## ZnPbP2 (I-42d, tetragonal)
r2SCAN results
remark: doubtful: the gap is so narrow that the bands may be crossed or inverted
calculated band gap E_g: 0.10 eV

## NbSi (P213, cubic)
r2SCAN results
bulk resistivity at room temperature: 32.7 uOhm cm

## Mn2OsSi (F-43m, cubic)
PET-OMat-S (machine-learned potential) results
remark: not the ground state; without LO-TO splitting
ω_max(Γ): 321 cm⁻¹

## MnNi7 (Fm-3m, cubic)
r2SCAN results
cell volume per atom: 10.8 Å3/atom

## LaPtAl4Ge2 (R-3m)
HSE06 results
lowest ω_opt(Γ) (< 0 if imaginary): 62.90 cm⁻¹

## Sn3Si5GeC3 (Cm, monoclinic), under biaxial strain of +3% in the (001) plane
LDA results
cell volume per atom: 18.8 Å3/atom

## Ir4Ga3Zn (P4/mmm, tetragonal)
PBEsol results
bulk resistivity at room temperature: 4.8 uOhm cm

## Sr3CaBr8 (I4/mmm, tetragonal), +1.5% uniaxial strain parallel to [001]
HSE06 results
calculated band gap E_g: 5.12 eV

## Rb3Ag3Sb2 (R-3m, rhombohedral)
r2SCAN results
remark: without LO-TO splitting
ω_max(Γ): 197 cm⁻¹

## ZrNi2Si2 (I4/mmm, tetragonal), under biaxial strain of +1.2% in the (001) plane
HSE06 results
cell volume per atom: 13.6 Å3/atom
experiment: unstrained ZrNi2Si2 (I4/mmm): volume = 13.61 Å³/atom (diffraction)

## Na3Ag2AuF6 (C2/m, monoclinic)
HSE06 results
remark: doubtful: it includes the strain energy of another functional's geometry
E_mix (ref. NaAgF2 and NaAuF2, both C2/m): -13.87 meV atom⁻¹

## CsAcSeTe (R3m, rhombohedral)
optB88-vdW results
cell volume per atom: 41.9 Å3/atom

## ZrTiO4 (I-4m2, tetragonal)
MACE-MPA-0 (machine-learned potential) results
cell volume per atom: 13.4 Å3/atom

## Co2Fe (C2/c, monoclinic)
r2SCAN results
density of states within about 0.2 eV of the Fermi energy: 0.875 states/eV per atom
spin polarisation of the electronic states near the Fermi level: -72.57 %
largest local magnetic moment (spin contribution): 2.803 μ_B

## GaAl3N2As2 (P3m1, trigonal)
TM results
cell volume per atom: 16.2 Å3/atom

## In2Al3N5 (I-4m2, tetragonal)
PBEsol results
calculated band gap E_g: 1.43 eV

## CdInPTe (R3m)
PBEsol results
G_Hill: 20.47 GPa
aggregate Young's modulus Y (VRH): 54.21 GPa
second-order elastic constant C11: 81.63 GPa
second-order elastic constant C12: 35.55 GPa
second-order elastic constant C13: 33.03 GPa
second-order elastic constant C33: 96.33 GPa

## Sc2NiAs (Amm2, orthorhombic)
HSE06 results
cell volume per atom: 17.7 Å3/atom

## ZnAl2SeTe3 (P1)
vdW-DF-C09 results
remark: doubtful
direction-averaged hole mass m_h (harmonic mean): 0.312 m₀

## AuAg (C2/m, monoclinic)
PBEsol results
unit cell dimension c: 4.124 Å
mean nearest-neighbour distance: 2.852 Å
average distance from Ag to its 12 nearest neighbors: 2.874 Å

## Ba2RuAlO6 (Fm-3m, cubic), shear strain of +4.5% between the [110] and [001] directions
HSE12 results
remark: not the ground state; without LO-TO splitting
ω_max(Γ): 763 cm⁻¹

## AgInTeSe (P1)
PBEsol results
cell volume per atom: 23.9 Å3/atom

## Nb2Cr3Mo (R-3m, rhombohedral)
PBEsol results
bulk modulus B_0: 241 GPa

## TaPO5 (P4/nmm, tetragonal), at 20 GPa
HSE06 results
calculated band gap E_g: 5.42 eV